First-principles data

WSiC2 (#8), uniaxial strain ∥ [100]: +1%
functional: PET-OMAD-S (machine-learned potential)
atomic volume: 11.6 A^3/atom

K2AgSbCl6 (Fm-3m)
functional: PBEsol
atomic volume: 28.7 A^3/atom

V5B2Si (#140), (001) in-plane biaxial strain of -1%
functional: PET-OMat-S (machine-learned potential)
atomic volume: 11.1 A^3/atom
measured: unstrained V5B2Si (I4/mcm): volume = 11.38 Å³/atom (diffraction)

SnGeSi2O8 (#10), uniaxial strain ∥ [010]: +1%
functional: SevenNet-0 (machine-learned potential)
atomic volume: 9.6 A^3/atom

Mo2STe3 (#44), (010) in-plane biaxial strain of -0.5%
functional: r²SCAN+rVV10
atomic volume: 23.9 A^3/atom

Nb3B4 (#71), (001) in-plane biaxial strain of -1%
functional: PBE
atomic volume: 10.3 A^3/atom
measured: unstrained Nb3B4 (Immm): volume = 10.97 Å³/atom (diffraction)

Mg6CoNi2 (#3), (001) in-plane biaxial strain of +1%
functional: MACE-MPA-0 (machine-learned potential)
atomic volume: 17.5 A^3/atom

3R-molybdenum(IV) sulfide
functional: GFN1-xTB (tight binding)
remark: doubtful: it relaxed to a cell whose proportions differ from the given one's by over 8%
atomic volume: 17.8 A^3/atom
measured: volume = 17.73 Å³/atom (diffraction)